Simulation summary

With GGA-PBEsol, we obtain for LiY2Cu2 (space group P4/mbm) (at 2 gigapascals) a mean atomic volume of 19.9 Å³ per atom.
With GGA-PBEsol, we obtain for TaRhPtZn (space group I-4m2) a mean atomic volume of 14.6 Å³ per atom.
With CHGNet 0.3.0 (machine-learned potential), we obtain for Mn3IrRhTe8 (space group Cm) (at 4 gigapascals) a mean atomic volume of 21.1 Å³ per atom.
With rev-vdW-DF2, we obtain for GaInN2 (space group P-3m1) a mean atomic volume of 13.3 Å³ per atom.
With GGA-PBEsol, we obtain for LaPS (space group Pnma) (uniaxial strain ∥ [100]: +1.5%) a mean atomic volume of 22.4 Å³ per atom.
Calculations on Tl2CuCl2Br2 (space group I4/mmm) ((110) in-plane biaxial strain of -1%) with MACE-MPA-0 (machine-learned potential) yield a mean atomic volume of 28.9 Å³ per atom.
With GGA-PBEsol, we obtain for HfNi6Zn (space group P-6m2) a mean atomic volume of 11.8 Å³ per atom.
With PET-OMat-S (machine-learned potential), we obtain for TiSe (space group Pnma) (uniaxial strain ∥ [001]: -0.8%) a mean atomic volume of 17.5 Å³ per atom. Experiment gives unstrained TiSe (Pnma) a volume of 17.56 Å³/atom (diffraction).
With SevenNet-l3i5 (machine-learned potential), we obtain for AuCd4 (space group I4/m) a mean atomic volume of 20.9 Å³ per atom.
Calculations on NiCuIn2 (space group P-6m2) with HSE yield a mean atomic volume of 17.2 Å³ per atom.
Calculations on NaAc2FeS6 (space group Fm-3m) with BEEF-vdW yield a mean atomic volume of 21.9 Å³ per atom.
With HSE, we obtain for KTlAu2I4 (space group I222) a mean atomic volume of 41.9 Å³ per atom.
With rev-vdW-DF2, we obtain for MgSn2Zn3O6 (space group P4mm) a mean atomic volume of 15.6 Å³ per atom.
Calculations on MoPd4 (space group R-3m) with GGA-PBEsol yield a mean atomic volume of 14.6 Å³ per atom.
Calculations on CdHfF6 (space group P4/mmm) ((001) in-plane biaxial strain of -1.5%) with DFT-LDA yield a mean atomic volume of 18.1 Å³ per atom.
With HSE06+D3, we obtain for C3H9ClSi (space group P21/m) ((100) in-plane biaxial strain of +2%) a mean atomic volume of 11.5 Å³ per atom. As measured, unstrained C3H9ClSi (P21/m) has a volume of 11.72 Å³/atom (157 K, diffraction).
With GGA-PBEsol, we obtain for Sc6RuSe2 (space group P-62m) a mean atomic volume of 19.3 Å³ per atom.
Calculations on Cd5Se4Te (space group R3m) (+0.5% biaxial strain in the (11-20) plane) with GGA-PBEsol yield a mean atomic volume of 29.5 Å³ per atom.
With SevenNet-0 (machine-learned potential), we obtain for Zn6TiO8 (space group Fm-3m) a mean atomic volume of 10.8 Å³ per atom.
Calculations on MgLa3N (space group Pmmm) with r²SCAN yield a mean atomic volume of 28.1 Å³ per atom.
Calculations on Fr4K2ICl5 (space group P-3m1) with r²SCAN yield a mean atomic volume of 42.8 Å³ per atom.
Calculations on TaCu2 (space group Fd-3m) (-0.8% biaxial strain in the (110) plane) with ADP (force field) yield a mean atomic volume of 14.3 Å³ per atom.
With HSE, we obtain for Ga2Al4N3P3 (space group P3m1) a mean atomic volume of 15.1 Å³ per atom.
With r2SCAN+rVV10, we obtain for WSe2 (space group P-6m2) (at 1 gigapascals) a mean atomic volume of 20.9 Å³ per atom. Measurements on WSe2 (P63/mmc) at ambient pressure find a volume of 20.15 Å³/atom (diffraction).